Calculations on WFeLaCaO$_6$ [P1] with r2SCAN+U+rVV10 yield a volume per atom of 12.4 A^3/atom.

With r²SCAN, we obtain for K$_3$O$_3$N [I4cm] an elastic shear modulus of 13 GPa and an elastic modulus (E) of 33 GPa.

With r2SCAN+rVV10, we obtain for Er4PdTe3 [No. 65] (remark: 4f moments left out) a net magnetization of 0.00 μB per atom.

With r²SCAN, we obtain for CrMn4Co10Si5 [R-3m] a density ρ of 7.64 g/cm³, a signed distance to the hull of all other phases (positive above) of 0 meV per atom, an E$_{coh}$ of 4.81 eV/atom and a density of states at the Fermi energy of 0.27 per eV per atom.

With r²SCAN, we obtain for Li12Ag6In [R-3] a net magnetization of 0.00 μB per atom.

With r2SCAN+rVV10, we obtain for BiLaLi [P6$_3$/mmc] a formation energy per atom of -0.90 eV/atom.

With r2SCAN+rVV10, we obtain for Tl2Te5O13 [P-1] a formation energy per atom of -1.06 eV/atom.

With an estimate of Ce³⁺'s light (PBEsol ΔSCF and a learned potential's force constants, scaled to measurement), we obtain for GSO (gadolinium oxyorthosilicate) a predicted energy of the 5d–4f luminescence of Ce³⁺ of 3.21 eV.

Calculations on La$_5$PS$_4$ [I4/mmm] with r2SCAN+rVV10 (remark: 100% if the elements aren't told apart) yield a Wulff area fraction of the main facet family of 65 %.

Calculations on ZnCN2 [I-42d] (start: r²SCAN) with G0W0@r2SCAN yield a lowest direct QP gap from one-shot GW starting from r2SCAN of 6.00 eV and an E$_g$,dir − E$_g$ (G0W0 on r2SCAN) of 0.38 eV.

Calculations on Zr$_3$GeO$_8$ [I$\bar{4}$2m] with r²SCAN yield an ion-clamped dielectric constant (r²SCAN) of 4.79.

With r²SCAN, we obtain for barium perrhenate [P$\bar{3}$m1] a calculated band gap of 4.50 eV.

With r²SCAN, we obtain for Nb$_2$B [I4/mcm] a density ρ of 7.92 g/cm³, a signed distance to the hull of all other phases (positive above) of 91 meV per atom, an E$_{coh}$ of 6.85 eV/atom and a density of states at the Fermi energy of 0.54 per eV per atom.

With r2SCAN+U, we obtain for scheelite strontium tungstate [I4$_1$/a] a net magnetization of 0.00 μB per atom.

Calculations on interstitial S in Pt9Zn2Sb [P4/mmm] with r²SCAN yield a ΔV$_{rel}$(S_i) of 24.4 Å3 and a change in total cell magnetisation on addition of one sulfur atom of 0.00 μ_B.

Calculations on Nd3Ni6Ga2 [Im-3m] with r²SCAN yield a formation energy per atom of -0.43 eV/atom.

With r²SCAN, we obtain for Tl2Se3 [P61] a net magnetization of 0.00 μB per atom.

Calculations on TiY$_4$N$_4$ [I4/m] with r²SCAN yield an elongation ratio of the Wulff shape of 1, a flatness of the Wulff polyhedron of 1.07, a Wulff area fraction of the main facet family of 58 %, a weighted surface energy of the Wulff shape of 1.13 J/m^2, an energy of formation of a 5 nm nanocrystal of -1.480 eV/atom and a Wulff crystal sphericity of 0.87.

Calculations on the (001) surface of SrRuB [P4/nmm] (sites: 1) with RPA, on RPBE's structures yield a hydrogen adsorption energy in the random phase approximation of -0.48 eV.

With the study of a defect (r2SCAN, against HSE06's band edges), we obtain for the point defect Li$_{\mathrm{i}}$ in Sn$_2$Ca$_6$O [Fm$\bar{3}$m] a defect formation energy at mid-gap under the most favorable growth conditions of 1.42 eV and an interstitial formation energy at mid-gap (elemental reference) of 1.38 eV.

With HSE, we obtain for SmIO5 [C2/c] (remark: 4f levels left out) a calculated minimum direct energy gap of 3.41 eV and a calculated E$_g$ (with SOC) of 3.21 eV.

Calculations on Al$_2$Fe$_2$Se$_5$ [P$\bar{3}$m1] (double counting: following, kelvin: 600) with PBEsol+DMFT at 600 K yield a magnetic-ion share of the DMFT DOS at the gap edge where that share is smaller (0 if gapless or if a wide band sets the gap) of 5 %.

With HSE, we obtain for SrSn3Se4 [R3m] a calculated minimum direct energy gap of 0.41 eV and a calculated E$_g$ (with SOC) of 0.31 eV.

Calculations on Hf$_4$NaN$_5$ [I4/m] with r²SCAN yield a volume per atom of 11.6 A^3/atom.